When Al2Ge2O7 (space group P1) is calculated with DFT (PBEsol), the modulus of elasticity in shear is 95 GPa and the tensile modulus is 240 GPa.
When Ga2V4S7 (space group R3m) is calculated with HSE06 hybrid DFT, the computed VBM–CBM gap is 1.43 eV.
We ran r2SCAN meta-GGA on BN5Sn3 (space group P2/m) and found that its net spin moment is 0.00 Bohr magnetons per atom.
When CoPd7Se8 (space group P-4) is calculated with r2SCAN meta-GGA, the net spin moment is 0.00 Bohr magnetons per atom.
When ScTa2CoOs4B2 (space group P4/mbm) is calculated with r2SCAN meta-GGA, the modulus of elasticity in shear is 166 GPa and the tensile modulus is 417 GPa.
We ran r2SCAN meta-GGA on CrN6Nb11 (space group Cm) and found that its modulus of elasticity in shear is 128 GPa and its tensile modulus is 328 GPa.
We ran DFT (PBEsol) on AlMo3N6Ti (space group P6322) and found that its density ρ is 6.90 g/cm³, its formation energy with respect to competing phases is 26 meV/atom and its total DOS at the Fermi energy is 0.42 per eV per atom.
We ran r2SCAN+U+rVV10 on F7TaTi (space group C2221) (remark: the magnetic order is undecided) and found that its net spin moment is 0.22 Bohr magnetons per atom.
We ran r2SCAN+U+rVV10 on N2O6Ti (space group P-1) and found that its density ρ is 2.44 g/cm³ and its formation energy with respect to competing phases is 149 meV/atom.
We ran r2SCAN meta-GGA on As3Be4Li (space group R3m) and found that its atomic volume is 14.6 Å3/atom.
We ran r2SCAN meta-GGA on Pd3Se8V2 (space group Pbam) and found that its computed direct band gap is 0.60 eV and its computed SOC-corrected band gap is 0.52 eV.
When AlFO2Sr (space group P1) is calculated with r2SCAN meta-GGA, the density ρ is 3.83 g/cm³ and the crystal binding energy relative to isolated atoms is 5.90 eV per atom.
When Fe2Mg2Se5 (space group C2) is calculated with r2SCAN+rVV10, the density ρ is 4.24 g/cm³, the formation energy with respect to competing phases is 167 meV/atom and the crystal binding energy relative to isolated atoms is 3.69 eV per atom.
We ran r2SCAN+rVV10 on IrSe6SnTe (space group P-31m) and found that its atomic volume is 24.7 Å3/atom.
When Rb3SiTe3 (space group C2/m) is calculated with r2SCAN meta-GGA, the atomic volume is 41.6 Å3/atom.
We ran r2SCAN meta-GGA on NaNb3O18SrTe3 (space group P-3m1) and found that its density ρ is 5.02 g/cm³, its formation energy with respect to competing phases is 53 meV/atom and its crystal binding energy relative to isolated atoms is 5.08 eV per atom.
When GeO2Ti2 (space group P63/m) is calculated with r2SCAN meta-GGA (remark: the magnetic order is undecided), the largest atomic magnetic moment is 0.60 μB, the magnetization is 0.05 T, the abs(P(E_F)) is 41 % and the energy of the lowest non-ferromagnetic order relative to the ferromagnetic state is -2 meV per magnetic atom.
We ran r2SCAN+rVV10 on a (010) slab of BiCl6Ga (space group Cm) and found that its E_vac − E_VBM is 8.09 eV.
When Mn4O5W (space group I4/m) is calculated with r2SCAN+U, the largest atomic magnetic moment is 4.23 μB, the magnetization is 0.00 T, the abs(P(E_F)) is 0.00 % and the energy of the lowest non-ferromagnetic order relative to the ferromagnetic state is -48 meV per magnetic atom.
When L21 Co2FeGa (double counting: fixed, bands: r2scan, kelvin: 600) is calculated with r2SCAN+DMFT at 600 K with a fixed double counting, paramagnetic, the computed paramagnetic-phase band gap from dynamical mean-field theory is 0.0 eV, the maximum persistent local moment μ_loc (one Cartesian component, paramagnetic DMFT) is 2.61 μB and the largest DMFT instantaneous local moment m_inst along the spin quantisation axis is 2.82 μB. Experiment gives Co2FeGa (Fm-3m) a band gap of 0 eV (metallic, no gap).
We ran r2SCAN+rVV10 on GaSbO4 (gallium antimonate) (space group P21212) and found that its formation energy per atom is -1.86 eV per atom.
We ran r2SCAN meta-GGA on Fe4Rh2Si6Y3 (space group I4/mmm) and found that its atomic volume is 15.9 Å3/atom.
When GaS3Sb (space group Pnma) is calculated with optB86b-vdW, the formation energy per atom is -0.48 eV per atom.
When a (120) slab of Co2SiTi (space group Pnma) is calculated with r2SCAN meta-GGA, the E_vac − E_F is 4.29 eV.
We ran r2SCAN meta-GGA on Ga2IrOsTh3 (space group Imm2) and found that its compression modulus is 118 GPa.
We ran r2SCAN meta-GGA on As6Co4Fe2K3 (space group C2/m) and found that its net spin moment is 0.00 Bohr magnetons per atom.
When Li6O4 (space group P2/m) is calculated with r2SCAN meta-GGA, the formation energy with respect to competing phases is 52 meV/atom and the crystal binding energy relative to isolated atoms is 3.83 eV per atom.
We ran HSE06+D3 on C20H18O2N4 (space group P-1) and found that its computed VBM–CBM gap is 1.41 eV.
We ran derived from r2SCAN and from AFQMC on cohesion (with the RPA's size correction) on GaAlO3 (space group R-3) and found that its cohesive energy per unit volume (AFQMC) is 0.629 eV/Å³.
When AuCs2Sn (space group I-42m) is calculated with r2SCAN meta-GGA, the atomic volume is 52.2 Å3/atom.
We ran r2SCAN meta-GGA on O4Zn2Zr (space group Cc) and found that its net spin moment is 0.00 Bohr magnetons per atom.
We ran r2SCAN meta-GGA on Ir3Pt3Zr2 (space group Pmmm) and found that its atomic volume is 15.8 Å3/atom.